DFT results

[DFT (r2SCAN)] RuOs in C2/m: density of states within about 0.4 eV of the Fermi level = 0.701 states/eV per atom
[DFT (r2SCAN)] GeHfZn2 in P4/mmm, C_i⁰ defect, cell size N_atoms = 32: density of states within about 0.4 eV of the Fermi level = 0.303 states/eV per atom
[PW91] CdMg in P3m1, Li_Mg defect (site 2 of 3), 16.7% Li doping: density of states within about 0.4 eV of the Fermi level = 0.350 states/eV per atom
[DFT (PBEsol)] zincblende gallium bismuthide in F-43m: density of states within about 0.4 eV of the Fermi level = 0.124 states/eV per atom
[DFT (PBE)] N3Ti2Zr in P-3m1, Nb_Ti defect, site fraction 1/8: density of states within about 0.4 eV of the Fermi level = 0.390 states/eV per atom
[DFT (PBEsol)] beta-Sb2Te3 in C2/m, Cd substituting for Sb (site 2 of 2), 1 in 12: density of states within about 0.4 eV of the Fermi level = 0.545 states/eV per atom
[DFT (PBE)] SnGe2 in C2/m: density of states within about 0.4 eV of the Fermi level = 0.085 states/eV per atom
[DFT-LDA] Ni4GeSi3 in Amm2, Al substituting for Si (6-fold site), 8.33% Al: density of states within about 0.4 eV of the Fermi level = 0.276 states/eV per atom
[DFT-LDA] CuGe2PdSi2 in R3m: density of states within about 0.4 eV of the Fermi level = 0.352 states/eV per atom
[DFT (PBE)] MoN2Ta in P-3m1: density of states within about 0.4 eV of the Fermi level = 0.393 states/eV per atom
[SCAN] SrSnP in P4/nmm, neutral Sr vacancy, 24-atom cell (remark: doubtful: the average over energy may be far from the value at the Fermi level itself, and can even change the other way): density of states within about 0.4 eV of the Fermi level = 0.295 states/eV per atom
[DFT (PBE)] ZrSi2-type hafnium disilicide, Zr_Hf defect, 25% Zr doping: density of states within about 0.4 eV of the Fermi level = 0.244 states/eV per atom
[RPBE] CoGe2IrMn2 in P-6m2, Ru_Ir defect, site fraction 1/6: density of states within about 0.4 eV of the Fermi level = 0.700 states/eV per atom, spin polarisation near the Fermi level = -7.93 %, net spin moment of the cell = 37.96 μB, largest spin moment on one atom = 2.922 μB
[DFT (PBE)] InPt6Sb in P4/mmm, Vac_In⁰ defect, cell size N_atoms = 32: density of states within about 0.4 eV of the Fermi level = 0.529 states/eV per atom
[DFT (PBE)] FeNiSi4 in R-3m, Si_Ni⁰ defect, cell size N_atoms = 24: density of states within about 0.4 eV of the Fermi level = 0.369 states/eV per atom
[DFT (PBE)] CNTi2 in R-3m, Vac_Ti⁰ defect, cell size N_atoms = 28: density of states within about 0.4 eV of the Fermi level = 0.221 states/eV per atom
[DFT-LDA] B4C4LuY in P4/m: density of states within about 0.4 eV of the Fermi level = 0.158 states/eV per atom, energy of mixing from YB2C2 and LuB2C2 in the P4/mbm structure = 2.264 meV/atom
[GFN1-xTB (tight binding)] NbSSe3W in P3m1: density of states within about 0.4 eV of the Fermi level = 0.560 states/eV per atom
[DFT (PBE)] AlAsGaN in R3m, Vac_N⁰ defect, cell size N_atoms = 28: density of states within about 0.4 eV of the Fermi level = 0.153 states/eV per atom
[DFT (r2SCAN)] Pt4Y3 in R-3, In_Pt defect (site 1 of 3), site fraction 1/16: density of states within about 0.4 eV of the Fermi level = 0.476 states/eV per atom
[DFT (PBEsol)] GeSi4Sn5 in Cm, Ge_i⁰ defect, cell size N_atoms = 30: density of states within about 0.4 eV of the Fermi level = 0.365 states/eV per atom
[DFT (PBEsol)] Ba3Mo2O7 in I4/mmm, Vac_Ba⁰ defect (9-fold site), cell size N_atoms = 24 (remark: doubtful): density of states within about 0.4 eV of the Fermi level = 0.314 states/eV per atom
[DFT (r2SCAN)] CuLi2Sn in F-43m: density of states within about 0.4 eV of the Fermi level = 0.251 states/eV per atom
[DFT (PBE)] CdCu3S4 in P3m1, neutral S vacancy (site 4 of 4), 32-atom cell: density of states within about 0.4 eV of the Fermi level = 0.572 states/eV per atom
[DFT (PBEsol)] L21 FeRu2Sn: density of states within about 0.4 eV of the Fermi level = 0.762 states/eV per atom, spin polarisation near the Fermi level = 33.58 %, largest spin moment on one atom = 3.032 μB [expt.: ordered moment 3.16 μB (for Fe, at 15 K, by neutron diffraction, on a powder)]
[DFT (PBEsol)] alpha-C2SiTi3, As_Si defect, site fraction 1/8: density of states within about 0.4 eV of the Fermi level = 0.311 states/eV per atom
[DFT (r2SCAN)] linzhiite (iron disilicide): density of states within about 0.4 eV of the Fermi level = 0.312 states/eV per atom
[DFT (PBEsol)] CoLi2NiO4 in Imma: density of states within about 0.4 eV of the Fermi level = 0.302 states/eV per atom, spin polarisation near the Fermi level = 66.81 %, largest spin moment on one atom = 0.795 μB
[r²SCAN+rVV10] PtSSe in P3m1, Vac_Pt⁰ defect (site 3 of 4), cell size N_atoms = 36 (remark: doubtful: it relaxed to a cell whose proportions differ from the given one's by over 8%): density of states within about 0.4 eV of the Fermi level = 0.280 states/eV per atom
[DFT-LDA] Ge3Sn in Pmn21, B_Ge defect (next to 4 Ge), 16.7% B doping: density of states within about 0.4 eV of the Fermi level = 0.213 states/eV per atom
[DFT (r2SCAN)] AuMn in Pm-3m, Mn_Au⁰ defect, cell size N_atoms = 32: density of states within about 0.4 eV of the Fermi level = 0.486 states/eV per atom, spin polarisation near the Fermi level = -8.57 %, net spin moment of the cell = 4.416 μB, largest spin moment on one atom = 4.109 μB
[SCAN] Li2PdAl in F-43m (remark: doubtful): density of states within about 0.4 eV of the Fermi level = 0.360 states/eV per atom